* InAl3NAs3 [Cm], +3% biaxial strain in the (001) plane, other dimensions held: HSE06@PBE calculated smallest direct gap 0.876 eV
* GaAlN2 [P3m1], -1% (0001) biaxial strain: GW (G0W0@PBE) calculated smallest direct gap 4.362 eV
* SrAl2HfO6 [R32]: HSE06@PBE calculated smallest direct gap 5.635 eV
* Ti3GeO8 [Cm]: HSEsol calculated smallest direct gap 4.491 eV
* WMoS3Te [P3m1], [1-100]–[0001] shear strain: +0.75%: PBE0@PBE calculated smallest direct gap 2.472 eV
* SnSrTi2O6 [P4mm]: PBE+U calculated smallest direct gap 2.753 eV
* Zn6STe5 [Cm]: WC calculated smallest direct gap 0.674 eV
* Bi4SeTe5, 2D sheet, ΔL/L_0 = +3.6% along the in-plane direction orthogonal to a shortest lattice vector, other dimensions clamped: PBEsol calculated smallest direct gap 0.957 eV
* SrC2-II [C2/c]: GW (G0W0@PBEsol) calculated smallest direct gap 4.339 eV
* GeSi2O6 [C222], -2.25% (001) biaxial strain: HSE06 calculated smallest direct gap 6.555 eV
* AlInGa2O6 [R3]: PBEsol0 calculated smallest direct gap 5.295 eV
* cubic SrTiO3 [Pm-3m]: PBE calculated smallest direct gap 2.202 eV; vs experiment: smallest direct gap 3.75 eV (cubic perovskite)
* Rb2BrI [P4/mmm], at the lattice parameters of Cs2BrI: PBE calculated smallest direct gap 3.152 eV
* CsH2PO4 [P21]: HSE06@PBE calculated smallest direct gap 6.949 eV
* tetragonal LaOF [P4/nmm], -2.4% uniaxial strain along [110]: HSE06@PBE calculated smallest direct gap 7.070 eV
* 15R-ZnS [R3m], at 12 GPa: LDA calculated smallest direct gap 2.557 eV; vs experiment: ZnS (F-43m) at ambient pressure: band gap 3.7 eV (295 K, optical transmission)